Calculated properties

* RbCeCuSe3 in Cmcm: HSE06 hybrid DFT computed energy band gap 1.64 eV
* SrIr2As2 in I4/mmm, (001) surface: r2SCAN meta-GGA electron work function 1.74 eV
* Li3CaB6C6 in P-31m: r2SCAN meta-GGA density ρ 2.16 g cm⁻³, energy of cohesion 5.95 eV per atom, total DOS at the Fermi energy 0.189 per eV per atom
* Sn3As4 in I-42m: HSE06 hybrid DFT computed energy band gap 0.59 eV
* B2P2O7F2 in R-3: r2SCAN, of the electrons alone, at long wavelengths birefringence 0.073, refractive index 1.530
* Co2GaRh3S8 (10-14) in R-3m: r2SCAN+rVV10 (remark: may be polar) E_surf 1.23 J m⁻²
* Sr2CuNb5O10 in Pma2: HSE06 hybrid DFT computed energy band gap 1.62 eV
* PbAl6P6Te2S24 in P1: HSE06 hybrid DFT computed minimum direct energy gap 1.57 eV
* SrAg4Au in P-6m2: r2SCAN meta-GGA bulk modulus B_0 77 GPa
* Hf4Ni4Ga2SbAs in I-42m: Meep, on r2SCAN with the gap of HSE06 extinction ratio of the wire-grid polariser at a wavelength of 365 nm 58.3 dB, WGP transmission T (λ = 365 nm) 57 %
* VB2O4 in Pbcn: r2SCAN+U heat of formation -2.44 eV per atom
* LiNbO3-type lithium metatantalate (02-21): r2SCAN meta-GGA E_surf 1.39 J m⁻²
* tristrontium tellurate in I41/a: HSE06 hybrid DFT mean atomic volume 14.4 Å³ per atom [measured: Sr3TeO6 (P-1): volume 14.36 Å³/atom (296 K, diffraction)]
* Tl4O3 in P21/m, carriers: both: HSE06 with spin-orbit coupling where it matters m_e* 0.30 m_0
* NiAs2S4 in P21/c: G0W0 with the Bethe-Salpeter equation (from r2SCAN) (remark: estimated for the indirect exciton, with the direct one at 1.21 eV) computed optical gap E_opt from G_0W_0 plus the Bethe-Salpeter equation 1.04 eV
* dysprosium orthoniobate in I41/a: r2SCAN, of the electrons alone, at long wavelengths birefringence 0.068, refractive index 2.110